Computed values

Q: What does r2SCAN+SOC give for a neutral Rh-on-Ti antisite in TiIrRhGa (I-4m2) (32-atom cell)?
A: The density of states within about 0.4 eV of the Fermi level is 0.320 states/eV per atom.

Task: estimate the LDA result for a (100) film of CuAl8 (about 8 Å thick ({110} on the underlying cubic axes)).
Answer: density of states within about 0.2 eV of the Fermi level 0.355 states/eV per atom

Q: What does PBEsol give for CuPd8Si2 (Immm)?
A: The formation energy is -0.44 eV/atom.

Q: What does PET-MAD-S 1.6 (machine-learned potential) give for AgAuGa2Mg2Zr (P2/m)?
A: The volume is 18.8 Å³/atom.

Q: What does r2SCAN+D3(BJ) give for a sheet of Pt2SSe3 (P21/m) (2 layers)?
A: The mean distance to the nearest neighbour is 2.447 Å, the height between the outermost atoms is 8.110 Å and the mean spacing of the layers is 5.402 Å.

Task: estimate the r2SCAN-L result for Au2MgSc (Fm-3m).
Answer: calculated band gap 0.00 eV

Q: What does PBEsol give for a (100) slab of Co5Nb (Cmmm) (d_slab = 3.6 Å)?
A: The magnetic moment is 0.98 μB/atom.

Q: What does PBEsol give for a neutral barium-site vacancy in Ba2O6SrU (R-3) (30-atom cell, μ_i = μ_i(pure element))?
A: The formation energy is 8.20 eV.

Task: estimate the LDA result for tin replacing silicon in Mn2Ni3Si (P6_3/mmc) (1 out of 6).
Answer: density of states within about 0.4 eV of the Fermi level 0.760 states/eV per atom, spin polarisation near the Fermi level -28.54 %, net spin moment of the cell 48.49 μB and largest spin moment on one atom 3.587 μB

Task: estimate the rVV10 result for STe (C2) (remark: doubtful: it relaxed to a cell whose proportions differ from the given one's by over 8%).
Answer: formation energy -0.05 eV/atom

Task: estimate the MACE-MPA-0 (machine-learned potential) result for a (100) slab of GaIn2Te3 (C2/m) (d_slab = 6.4 Å).
Answer: surface energy 0.26 J/m2

Task: estimate the r2SCAN result for a (11-20) slab of ordered Cd0.5Zn0.5S0.75Te0.25 (R3m) (d_slab = 8.1 Å).
Answer: electron affinity 3.78 eV

Task: estimate the r2SCAN result for a (111) slab of GaTi3 (Pm-3m) (d_slab = 11.5 Å).
Answer: work function 4.28 eV

Task: estimate the r2SCAN result for a neutral yttrium-site vacancy (site 1 of 2) in AgAlY (P-6m2) (supercell size: 36 atoms) (remark: doubtful: a label or description may not fit the structure that was computed).
Answer: density of states within about 0.4 eV of the Fermi level 0.524 states/eV per atom

Q: What does PBEsol+DMFT give for Co2Fe3Mn (P-3m1)?
A: The largest lasting moment of a d shell in the paramagnet is 2.020 μB and the largest instantaneous moment of a d shell is 2.721 μB.

Task: estimate the PBEsol result for AlCuPd2 (I4/mmm).
Answer: elastic constant C13 166.7 GPa, elastic constant C33 207.8 GPa, elastic constant C44 102.1 GPa, Poisson's ratio (Hill average) 0.345, longitudinal speed of sound in a polycrystal 5.331 km/s and transverse speed of sound in a polycrystal 2.595 km/s

Task: estimate the PBEsol result for a neutral Ge vacancy (site 2 of 2) in SnGe2Te3 (P3m1) (24-atom cell, from the pure elements) (remark: doubtful: it includes the strain energy of another functional's geometry).
Answer: formation energy 0.56 eV

Task: estimate the r2SCAN result for the (100) surface of BaIr2GaSn (P4/nmm) (4.4 Å film).
Answer: surface energy 0.79 J/m2

Q: What does PBEsol give for Mn2CoAl (P4mm) (remark: doubtful: a reported test of magnetic order or of stability may not show what is said of it)?
A: The magnetic moment is 0.53 μB/atom.
In the lab, Mn2CoAl (F-43m) shows a net moment of 0.482 μB/atom (on a polycrystal).

Q: What does r2SCAN+SOC give for a (111) slab of TeTi3 (Pm-3m) (d_slab = 7.1 Å)?
A: The work function is 3.81 eV.

Q: What does r2SCAN give for a (010) slab of Cd3SeTe2 (Cc) (d_slab = 20.2 Å)?
A: The ionization potential is 5.61 eV.

Q: What does HSE06 give for a neutral silver-site vacancy (next to 4 Ag and 8 Pt) in Ag3Pt5 (Cmmm) (supercell size: 32 atoms)?
A: The density of states within about 0.4 eV of the Fermi level is 0.595 states/eV per atom.

Task: estimate the HSE06 result for HgNa2Se4Sn (I-42m).
Answer: lattice constant a 7.748 Å, lattice constant c 6.913 Å, density 5.451 g/cm³, mean distance to the nearest neighbour 2.740 Å and mean distance from Hg to its 4 nearest neighbours 2.726 Å

Q: What does r2SCAN+SOC give for a (110) slab of BaCa3Sr2 (P4/mmm) (d_slab = 6.5 Å)?
A: The density of states within about 0.2 eV of the Fermi level is 1.475 states/eV per atom.